Simulation summary

We ran PET-OMat-S+D3(BJ) (machine-learned potential) on monoclinic Y₃Sc₂InN₆ in P2/m (+0.75% uniaxial strain along [100]) and found that its cell volume per atom is 13.1 A^3/atom.
When orthorhombic Ti₅Nb in Pmmm is calculated with DFT-PBE, the N(E) within ~0.2 eV of EF is 1.743 states/eV per atom.
When tetragonal Ba₂HgFeS₄ in P4/mmm is calculated with HSEsol, the magnetic moment per atom is 0.46 μB/atom.
We ran LAK on rhombohedral ordered Sc₀.₄In₀.₄Al₀.₂N in R3m and found that its electron band mass is 0.51 m_0.
Measurements on unstrained NbO2 (I41/a) find a density of 5.9 g/cm³ (X-ray). When tetragonal NbO₂ in I4₁/amd (-1% biaxial strain in the (001) plane) is calculated with DFT-r2SCAN, the cell length a is 3.974 Å, the lattice constant c is 8.832 Å, the mass density is 5.949 g/cm3, the avg. NN distance rNN is 1.987 Å, the minimum first-shell distance around O is 1.987 Å and the largest O–ligand distance in the first coordination shell is 2.160 Å.
We ran DFT-PBE on monoclinic InLi₇O₄ in C2/m and found that its cell volume per atom is 13.2 A^3/atom.
We ran DFT-PBEsol on orthorhombic Nb₂O₅ in Pmmn (+2% uniaxial strain along [001]) and found that its avg. transverse strain εT is -0.324 %.
In experiments on Ga0.75Al0.25N (alloy, P63mc), the band gap is 3.95 eV (film, 106 nm, 300 K, spectroscopic ellipsometry). When cubic ordered Ga₀.₇₅Al₀.₂₅N in P4̄3m (-0.5% uniaxial strain along [111]) is calculated with HSE06@PBE, the calculated minimum direct band gap is 3.405 eV.
We ran DFT-PBE on rhombohedral Li₂BiNbO₆ in R3̄ (on the lattice of Li2TaNbO6) and found that its electron band mass is 0.70 m_0.
When hexagonal Li₂CS₃ in P6₃/mcm is calculated with MACE-MPA-0 (machine-learned potential), the ΔHf is -0.55 eV per atom.
When tetragonal KLi₂BN₂ in I4/mmm is calculated with PET-OMat-S (machine-learned potential), the C44 is 22.10 GPa.
In experiments on ReSTe (F-43m), the volume is 21.11 Å³/atom (296 K, diffraction). When cubic ReSTe in F4̄3m is calculated with DFT-PBEsol, the cell volume per atom is 21.0 A^3/atom.